DFT (PBEsol) gives NbRhAl<sub>5</sub> [P4/mmm, no. 123] an E<sub>form</sub> of -0.48 eV per atom.
DFT (r2SCAN) predicts that HfCd [P4/nmm, no. 129] (on the lattice of HfAg) has an electronic DOS in a window of about ±0.2 eV centered on the Fermi energy of 0.586 states/eV per atom, an average Fermi velocity of 4.434 10⁵ m/s, an elastic stiffness c11 of 138.6 GPa, an elastic stiffness c12 of 149.9 GPa, an elastic stiffness c13 of 171.9 GPa and an elastic stiffness c33 of 105.5 GPa.
DFT (r2SCAN) predicts that Bi<sub>3</sub>SbS<sub>3</sub> [P2<sub>1</sub>/m, no. 11] (+2% biaxial strain in the (100) plane) has a longest center-to-vertex distance in the Sb coordination polyhedron of 3.550 angstrom and an out-of-plane strain ε<sub>⊥</sub> for the (100) orientation of -1.724 %.
hybrid DFT (HSE06) predicts that CsAgCdS<sub>2</sub> [P2/c, no. 13] has a calculated E<sub>g</sub>^dir of 3.229 eV. Experimentally, CsAgCdS2 (alloy, I4/mmm) has a band gap of 2.42 eV (diffuse reflectance).
r2SCAN+D3(BJ) predicts that beta-O [R-3m] (+2% biaxial strain in the (0001) plane, other dimensions held) has a m<sub>e</sub>* of 2.96 m_e.
HISS+SOC predicts that Cs<sub>2</sub>AgAuS<sub>2</sub> [Ama2, no. 40] (remark: doubtful: it includes the strain energy of another functional's geometry) has an energy relative to the P-6m2 ordering with 0% unlike pairs of -1.661 meV/atom.
vdW-DF-cx gives Ca<sub>2</sub>Au<sub>6</sub>In [Fm-3m, no. 225] (remark: doubtful: it includes the strain energy of another functional's geometry) an E<sub>form</sub> of -0.41 eV per atom.
DFT (r2SCAN) predicts that FeTi<sub>2</sub>Si<sub>2</sub> [P4/mbm, no. 127] (+0.5% biaxial strain in the (100) plane) (remark: doubtful) has a volume per atom of 14.1 Å3/atom.
PBEsol+U predicts that CmSe<sub>2</sub> [Fm-3m, no. 225] has a magnetic moment of 2.17 μ_B/atom.
SevenNet-0 (machine-learned potential) gives Mg<sub>2</sub>GeSe<sub>4</sub> [Fd-3m, no. 227] a bulk modulus of 61 GPa.
GFN1-xTB (tight binding) predicts that TaNb2ZrS8 [P-6m2] (remark: doubtful: it relaxed to a cell whose proportions differ from the given one's by over 8%; without LO-TO splitting) has a highest-frequency Γ mode without LO–TO splitting of 362 1/cm.
hybrid DFT (HSE06) gives HgPbS<sub>2</sub> [P-4m2, no. 115] an E<sub>form</sub> of -0.27 eV per atom.
r2SCAN+D3(BJ) gives Ta4ReSe10 (tantalum rhenium selenide) [Cm] a calculated energy gap of 0.00 eV.
DD-r2SCANH predicts that sodium pyrosilicate (Na<sub>6</sub>Si<sub>2</sub>O<sub>7</sub>) [P2/c, no. 13] (+1% biaxial strain in the (001) plane) has a calculated E<sub>g</sub>^dir of 7.559 eV.
PET-MAD-S 1.6 (machine-learned potential) gives Ga<sub>5</sub>AlN<sub>3</sub>P<sub>3</sub> [P3m1, no. 156] a bulk modulus of 118 GPa.
hybrid DFT (HSE06) gives scheelite-type calcium molybdate [I4<sub>1</sub>/a, no. 88] (+6.75% shear strain between [110] and [001]) (remark: doubtful) a directionally averaged hole effective mass (harmonic mean) of 2.168 m_e.